Formula  Space group  System  Functional  Remark  Result  measured
Sc2 Sn1 Y1  Cmcm  -  r²SCAN  -  elongation of the equilibrium morphology 1.01; Wulff shape flatness 1.4; weighted surface energy γ̄ (Wulff shape) 1.01 J m-2; energy of formation of a 5 nm nanocrystal -0.326 eV per atom; Wadell sphericity of the Wulff polyhedron 0.89  -
Hf2 Sb3 Sn1  P-4m2  (001) surface  r2SCAN+rVV10  -  work function Φ 4.97 eV  -
Mg1 N2 Zr1  I41/amd  (100) surface  r2SCAN+rVV10  -  VBM depth below vacuum 4.18 eV  -
Cu3Au-type TaIr3  -  (211) surface  r²SCAN  -  surface energy 3.43 J m-2  -
Ag1 Ga1 Hg1 S3  Cm  -  r²SCAN  -  theoretical electronic band gap 0.42 eV  -
La4 O12 Ti3  R-3  -  G₀W₀@r2SCAN, before the exciton  -  theoretical fundamental gap from G0W0 without electron–hole interaction 4.90 eV  -
AgSbTe  Pnma  -  r2SCAN+rVV10  -  bulk modulus 41 GPa  -
Bi11GaF36  C2  no spin  r2SCAN0  -  theoretical minimum direct energy gap 7.42 eV; ρ_calc 8.26 g/cm³  -
O8 Zn2 Zr3  P63mc  (0001) surface  r²SCAN  may be polar  surface energy 0.59 J m-2  -
B4 Ta1 W2  Immm  (017) surface  r²SCAN  -  work function Φ 4.42 eV  -
Cs2HgGeTe4  I-42m  -  r2SCAN+rVV10  -  bulk modulus 19 GPa  -
15R-ZnS  R3m  -  r2SCAN+rVV10  -  average volume per atom 19.4 Å³/atom  volume 19.85 Å³/atom (15-layer polytype, diffraction)
I6 O18 Pd1 Rb2  R-3  -  HSE  -  theoretical electronic band gap 3.23 eV  -
Ag4 Ir3 O32 S8 Ti1  P-1  -  r2SCANh  -  formation energy -1.27 eV per atom  -
ScNb3N4  Pm-3m  -  r²SCAN  -  bulk modulus 300 GPa  -
Bi3 O6 Sc1  R-3  -  HSE  -  theoretical minimum direct energy gap 3.07 eV  -
Hf2InN  P63/mmc  -  HSE  -  magnetization M 0.00 μ_B/atom  -
Mg3Hg2Se5  I-4m2  -  r2SCAN+rVV10  -  ρ_calc 5.31 g/cm³; energy relative to competing phases 29 meV/atom; cohesive energy E_c 2.99 eV per atom  -
As4 Nb5  I4/m  -  r²SCAN  -  ρ_calc 7.46 g/cm³; energy relative to competing phases 30 meV/atom; cohesive energy E_c 5.56 eV per atom; Fermi-level density of states 0.34 per eV per atom  -
Al5 La1 Ni2  Immm  (103) surface  r²SCAN  -  r²SCAN adsorption energy of H -0.59 eV; r²SCAN adsorption energy of S -2.32 eV; r2SCAN adsorption energy of H relative to that of S 1.74 eV  -
Ga1 Gd8 Lu7 O24  P-1  -  r²SCAN  the magnetic order is undecided  magnetization M 0.00 μ_B/atom  -
Ge1 Nb2  I4/mcm  -  r²SCAN  -  shear modulus of elasticity 94 GPa; elastic modulus (E) 242 GPa  -
Pb16CrTi15O48  I4/mmm  -  r2SCANh  -  average volume per atom 12.1 Å³/atom  -
Al35 As36 Ni1  P-3m1  -  r²SCAN  -  formation energy -0.30 eV per atom  -
HfZr  P-6m2  -  r²SCAN  -  formation energy 0.01 eV per atom  -
Se4 V5  C2/m  -  r²SCAN  -  magnetization M 0.00 μ_B/atom  -
Hf3 Mg1 N1  Pm-3m  -  r²SCAN  -  formation energy -0.70 eV per atom  -
Al5 Ti3  P4/mmm  -  r²SCAN  -  formation energy -0.32 eV per atom  -
Ga2 Ge1 I8  C2/m  -  r2SCAN+rVV10  -  formation energy -0.47 eV per atom  -
Fe3 Ni12 W1  P4/mmm  -  r²SCAN  -  average volume per atom 11.1 Å³/atom  -
Al1 Ga1 Mg1 O4  Imma  (211) surface  r²SCAN  may be polar  surface energy 1.80 J m-2  -
beta-LiAg  Pm-3m  (100) surface  RPBE  -  ΔE_ads of undissociated CO at the RPBE level -0.36 eV  -